PBEsol predicts that C3ScTl3 (space group P6_3/mmc) has a density of states within about 0.4 eV of the Fermi level of 0.214 states/eV per atom, a shear modulus (Hill average) of 43.34 GPa, a Young's modulus (Hill average) of 112.5 GPa, an elastic constant C11 of 192.2 GPa, an elastic constant C12 of 102.5 GPa and an elastic constant C13 of 51.04 GPa.
HSE06 gives YRu (space group P63/mmc) an elastic constant C13 of 69.77 GPa, an elastic constant C33 of 290.3 GPa, an elastic constant C44 of 29.67 GPa, a Poisson's ratio (Hill average) of 0.328, a longitudinal speed of sound in a polycrystal of 4.868 km/s and a transverse speed of sound in a polycrystal of 2.462 km/s.
TM predicts that AuCuInSn2 (space group P3m1) has a volume of 21.7 Å³/atom.
PET-MAD-S 1.6 (machine-learned potential) gives Hf4NbC4 (space group I4/m) (-3% biaxial strain in the (001) plane, other dimensions held) an energy relative to the unstrained cell of 40.05 meV/atom and a mean in-plane stress, positive in tension of -17.22 GPa.
rVV10 predicts that C4O6 (space group P2_1/c) has an energy of formation of -0.80 eV/atom.
LDA predicts that CdSSe2Te3Zn5 (space group Pm) has a calculated band gap of 0.67 eV.
PBEsol+DMFT gives Ni4Rh (space group I4/mmm) (+2% biaxial strain in the (001) plane) a largest lasting moment of a d shell in the paramagnet of 0.346 μB, a largest instantaneous moment of a d shell of 1.263 μB and a mass enhancement of the quasiparticles of 2.075.
SCAN+rVV10 gives Ba4CdO5 (space group I4/m) a calculated smallest direct gap of 2.584 eV.
r2SCAN+rVV10 gives Cl2Co (space group P-3m1) a shear modulus (Hill average) of 14.59 GPa, a Young's modulus (Hill average) of 37.62 GPa, a largest spin moment on one atom of 2.624 μB, an energy relative to the R-3m structure of -0.08 meV/atom and a Poisson's ratio (Hill average) of 0.289. In the lab, Cl2Co (R-3m) shows an ordered moment of 3 μB (for Co, neutron diffraction).
rSCAN predicts that CuLuTe2 (space group R-3m) has a calculated smallest direct gap of 1.285 eV.
LDA predicts that O3S (space group Ama2) (remark: doubtful) has a mean electron mass of 0.88 m_e.
r²SCAN gives B20 AlPt a volume of 14.5 Å³/atom.
r²SCAN gives C12H4F4Cl2O2 (space group P-1) (at 2 GPa) a calculated band gap of 1.08 eV.
PBEsol predicts that Br6MgTi (space group R-3) has an elastic Debye temperature of 225.0 K.
r²SCAN gives Pd4Si (space group P4/nmm) (+1.2% shear strain between [100] and [001]) a density of states within about 0.2 eV of the Fermi level of 0.366 states/eV per atom, an energy relative to the unstrained cell of 0.355 meV/atom and a shear stress of 0.618 GPa.
PBEsol predicts that FeLa2P3Rh4 (space group P-4m2) has an elastic constant C13 of 133.8 GPa, an elastic constant C33 of 263.6 GPa, an elastic constant C44 of 83.62 GPa, a largest spin moment on one atom of 2.611 μB, a Poisson's ratio (Hill average) of 0.313 and a longitudinal speed of sound in a polycrystal of 5.627 km/s.